First-principles data

According to PW91, Ru3Os in Imm2 (remark: doubtful: it includes the strain energy of another functional's geometry) has an energy of mixing from Os and Ru in the P63/mmc structure of -5.639 meV/atom.
According to LDA, a nanosheet of CdNiCl4 in C2/m (1 layer thick) has an ionization energy of 6.56 eV.
According to LDA, a neutral missing Si atom (next to 3 Si and 1 Sn) in SnGeSi in P3m1 (24-atom cell, chemical potentials of the pure elements) has a formation energy of 1.62 eV.
At the GFN1-xTB (tight binding) level, neutral interstitial Ti in 1T-TiS2 ((0001)-oriented, in-plane biaxial strain of +1.5%, supercell size 27 atoms) shows a density of states within about 0.4 eV of the Fermi level of 0.911 states/eV per atom.
According to PBE, the (010) surface of Au2O3 in Fdd2 (9.6 Å film) has an electron affinity of 6.31 eV.
According to r2SCAN+rVV10, Li4SeSO8 in P-1 (remark: doubtful: it includes the strain energy of another functional's geometry) has a formation energy of -1.88 eV/atom.
According to PBE, a Cd substitutional on Au in K3Au3Sb2 in R-3m (1/12 substitution) has a lattice constant a of 6.337 Å, a lattice constant c of 21.91 Å, a mean distance from the doped site to its 2 nearest neighbours of 2.798 Å and a change in volume per atom of 0.243 %.
At the AM05 level, PtCuAl2 in P21 (remark: doubtful: it includes the strain energy of another functional's geometry) shows a formation energy of -0.60 eV/atom.
At the LDA level, Bi substituting for Ge in GeSiO4 in I41md (1 in 6) (remark: doubtful) shows a net spin moment of the cell of 0.232 μB and a largest spin moment on one atom of 0.063 μB.
According to r2SCAN, the (10-10) surface plane of C14 CaMg2 (thickness t = 5.4 Å) has a mean distance to the nearest neighbour of 3.182 Å, a distance between the film's outermost nuclei of 3.749 Å and a shortest distance between two atoms of 3.010 Å.
According to r2SCAN, the (100) surface plane of CsRbO2 in Imm2 (thickness t = 4.2 Å) has a surface energy of 0.35 J/m2.
At the r2SCAN level, the (110) surface plane of TaNbC2 in P4/mmm (thickness t = 4.4 Å) shows a density of states within about 0.2 eV of the Fermi level of 0.332 states/eV per atom.
At the PBE level, the (001) surface of beta-Sn in I41/amd (4.0 Å film) shows a work function of 4.38 eV. Measurements on Sn (I41/amd) find a work function of 4.38 eV (average of many determinations).
According to PBEsol, the (110) surface of ZrPdSn in F-43m (11.2 Å film) has a mean distance to the nearest neighbour of 2.678 Å, a distance between the film's outermost nuclei of 9.232 Å and a shortest distance between two atoms of 2.624 Å.
According to PBEsol, AlIn2Ga2Sb5 in P1 has a formation energy of -0.10 eV/atom.
According to r2SCAN, Sn5SiGe6 in P31m has an energy of mixing from SiGe and SnGe in the P63mc structure of 10.96 meV/atom.
According to HSE06@PBE, the (11-20) surface plane of InGaP2 in P3m1 (thickness t = 4.0 Å) has an electron affinity of 3.50 eV.
At the r2SCAN level, Mg16O15N in Im-3m shows a lattice constant a of 8.419 Å.
According to HSEsol, Ti substituting for B in w-BN in P63mc (1 in 24) has a calculated widest gap near the Fermi level of 2.348 eV, a calculated gap between filled and empty levels of 2.322 eV and a largest spin moment on one atom of 0.839 μB. In the lab, undoped BN (hexagonal, P63/mmc) shows a band gap of 6.0 eV.
According to PBEsol, the (001) surface of SnGe in Pmma (18.5 Å film, hydrogen-capped) (remark: doubtful) has a density of states within about 0.2 eV of the Fermi level of 0.053 states/eV per atom.
At the PBEsol level, a neutral Ga antisite on the In site (next to 3 As and 1 P) in In3GaPAs3 in Pmm2 (32-atom simulation cell) shows a calculated gap between filled and empty levels of 0.044 eV.
According to PBEsol, LaNbO4 in I41/a has a calculated band gap of 4.13 eV. When LaNbO4 (monoclinic fergusonite, C2/c) is measured, the band gap is 4.35 eV (powder, UV-vis diffuse reflectance).
According to PBEsol, the (10-10) surface plane of Pb3S2Se in P-3m1 (thickness t = 7.3 Å) has a mean distance to the nearest neighbour of 2.730 Å, a distance between the film's outermost nuclei of 6.121 Å and a shortest distance between two atoms of 2.687 Å.
At the PBE level, a sheet of TiMoSe4 shows a density of states within about 0.4 eV of the Fermi level of 0.598 states/eV per atom.